## BaSrPbS$_{4}$ [P2$_{1}$/m, No. 11]
HSE06 results
computed VBM–CBM gap: 2.19 eV

## Cd$_{5}$Se$_{3}$Te$_{2}$ [Imm2, No. 44]
HSE06 results
computed VBM–CBM gap: 1.16 eV
lab value: CdSe0.6Te0.4 (hexagonal, P63mc): band gap = 1.55 eV (film, optical absorption)

## Mg$_{2}$PtPd$_{3}$(010) [Cmmm, No. 65], 18.2-Å-thick slab
HSEsol results
computed VBM–CBM gap: 0.00 eV

## Ti$_{2}$Mo$_{2}$Rh(110) [I4/mmm, No. 139], 4.4-Å-thick slab
HSE06 results
computed VBM–CBM gap: 0.00 eV

## In$_{2}$PSb(010) [Cm, No. 8], 8.8-Å-thick slab
HISS+SOC results
computed VBM–CBM gap: 1.73 eV

## MgAg$_{2}$Cu, film, in (100) orientation,, ~10 Å thick ({110} of the parent tetragonal lattice), outermost Ag replaced by Cd
HSE12s+SOC results
computed VBM–CBM gap: 0.00 eV

## NbNi(110) [P4/mmm, No. 123], 3.8-Å-thick slab
LDA results
computed VBM–CBM gap: 0.00 eV

## IrSiTe(100) [P2$_{1}$/c, No. 14], 5.8-Å-thick slab
HSE06 results
computed VBM–CBM gap: 0.59 eV

## LiCaGaF6 [P312], (11-20) surface, 5.1 Å film
HSE06 results
computed VBM–CBM gap: 7.58 eV

## Fe$_{5}$PtPd$_{3}$Ni(110) [P4mm, No. 99], 7.5-Å-thick slab
HSE06 results
computed VBM–CBM gap: 0.00 eV

## Zr4CoAg [P4/mmm], (110) surface, 6.8 Å film
r²SCAN results
computed VBM–CBM gap: 0.00 eV

## RuZn$_{2}$Si(10$\bar{1}$0) [P6$_{3}$/mmc, No. 194], 3.4-Å-thick slab
HSE06 results
computed VBM–CBM gap: 0.00 eV

## InAlN$_{2}$ [P3m1, No. 156]
HSE06 results
computed VBM–CBM gap: 2.09 eV
lab value: Al0.5In0.5N (alloy, wurtzite, P63mc): optical gap = 2.56 eV (film, sputtered on sapphire, degenerate n-type 10^20-10^21 cm-3, Burstein-Moss shifted)

## GeSiO$_{4}$ [Pmmm, No. 47]
r²SCAN results
computed VBM–CBM gap: 3.86 eV

## Sr$_{3}$Au$_{4}$Al$_{2}$(010) [C2/m, No. 12], 6.9-Å-thick slab
PBEsol results
computed VBM–CBM gap: 0.00 eV

## Co3Pd [Pm-3m], (111) surface, 6.2 Å film
PBEsol results
computed VBM–CBM gap: 0.00 eV

## CdHg$_{4}$SeTe$_{4}$(010) [Imm2, No. 44], 6.8-Å-thick slab
HISS results
computed VBM–CBM gap: 1.40 eV

## PdAu$_{8}$(110) [I4/mmm, No. 139], 6.1-Å-thick slab
HSE06 results
computed VBM–CBM gap: 0.00 eV

## AuTlBr4 [C2/m], sheet, 1 layer
SG4 results
computed VBM–CBM gap: 1.02 eV

## Sn3Ge2Si [Cm]
mBEEF results
computed VBM–CBM gap: 0.00 eV

## BaAg$_{2}$Al$_{2}$(100) [P4/nmm, No. 129], 4.6-Å-thick slab
HSEsol results
computed VBM–CBM gap: 0.00 eV

## LiZn$_{2}$GaSe$_{4}$ [I$\bar{4}$2m, No. 121]
HSE06 results
computed VBM–CBM gap: 2.72 eV

## LaInPo$_{2}$ [Amm2, No. 38]
HSE06 results
computed VBM–CBM gap: 0.36 eV

## Mg$_{2}$Y$_{6}$C [C2/m, No. 12]
LDA results
computed VBM–CBM gap: 0.00 eV

## Y$_{5}$PtS$_{4}$(100) [I4/mmm, No. 139], 5.9-Å-thick slab
PBEsol results
computed VBM–CBM gap: 0.00 eV

## Ag$_{2}$SnGeSi$_{2}$P$_{6}$ [P1, No. 1]
r²SCAN results
computed VBM–CBM gap: 0.00 eV

## Ba$_{5}$Sr$_{4}$(100) [I4/mmm, No. 139], 14.3-Å-thick slab
vdW-DF-cx results
computed VBM–CBM gap: 0.00 eV

## La2Y6AgAu3 [I4mm]
SOGGA results
computed VBM–CBM gap: 0.00 eV

## LaAlTaNbO$_{8}$ [P2, No. 3]
HSE06 results
computed VBM–CBM gap: 5.11 eV

## Sc$_{2}$Cu$_{2}$Sn(100) [P4/mbm, No. 127], 3.5-Å-thick slab
N12 results
computed VBM–CBM gap: 0.00 eV

## HgSbAs [P3m1, No. 156]
BEEF-vdW results
computed VBM–CBM gap: 0.00 eV

## PdPt$_{3}$Ge$_{2}$(110) [Pmc2$_{1}$, No. 26], 9.9-Å-thick slab
HSE06 results
computed VBM–CBM gap: 0.00 eV